Experiment gives SnSe2 (P-3m1) a volume of 25.74 Å³/atom (diffraction). tetragonal tin diselenide (I-42d, no. 122) was studied in PBEsol (remark: doubtful: it relaxed to a cell whose proportions differ from the given one's by over 8%), where its atomic volume equals 30.2 Å3/atom. Within PET-OMat-S (machine-learned potential), trigonal AlPbO3 (P-31m, no. 162) (+1% uniaxial strain along [11-20]) is found to have an atomic volume of 15.7 Å3/atom. Y2Sc2AlN5 (Immm) was studied in PBEsol (remark: doubtful: the gap is so narrow that the bands may be inverted), where its harmonic average of the effective mass of holes over crystal directions equals 0.379 m_0. Within HSE06, orthorhombic SnGe5 (Imm2, no. 44) (+1.5% biaxial strain in the (010) plane) is found to have an E(ε) − E(0) of 5.144 meV per atom and a mean biaxial stress (tension positive) of 2.139 GPa. tetragonal Pb4CGe3 (P-4m2, no. 115) (+1.5% biaxial strain in the (001) plane) was studied in r²SCAN, where its density of states within about 0.2 eV of the Fermi energy equals 0.238 states/eV per atom, its E(ε) − E(0) equals 2.621 meV per atom and its mean biaxial stress (tension positive) equals 0.949 GPa. Within HSE06, monoclinic Pb4SSe2Te (P2/m, no. 10) (+1.6% biaxial strain in the (001) plane) is found to have a calculated minimum direct band gap of 0.639 eV. Within r²SCAN, tetragonal Ti4Mo (I4/m, no. 87) is found to have an a-axis lattice constant of 7.246 Å, a c lattice constant of 3.202 Å, a calculated density of 5.678 g/cm³ and a mean distance to the closest neighbouring atom of 2.661 Å. Within PET-OMat-S (machine-learned potential), rhombohedral CoAlO3 (R-3, no. 148) (on the lattice of TiAlO3) is found to have a lowest optical phonon frequency at Γ (imaginary shown as negative) of 243.6 1/cm. tetragonal CaRu2Zn2B (P4/mmm, no. 123) was studied in PBEsol, where its B_0 equals 126 GPa. As measured, unstrained LaAlGe (body-centred tetragonal, LaPtSi type, I41md) has a resistivity of 68 μΩ cm (single crystal, 300 K). hexagonal lanthanum aluminum germanide (P6/mmm, no. 191) (on the lattice of LaGaGe) was studied in r²SCAN, where its ab-plane electron-phonon resistivity at 300 K equals 43.16 μΩ·cm, its phonon-induced electrical resistivity in the c direction at 300 K equals 57.54 μΩ·cm, its electron-phonon coupling constant λ equals 0.398 and its electronic mean free path ℓ at 300 K equals 6.958 nm. Within PBEsol, trigonal Nb2WMoC4 (P3m1, no. 156) is found to have a B_0 of 333 GPa. Within DD-r2SCANH, SnHfO3 (R3m) (-4.5% biaxial strain in the (0001) plane, other dimensions held) is found to have a calculated band gap of 4.13 eV.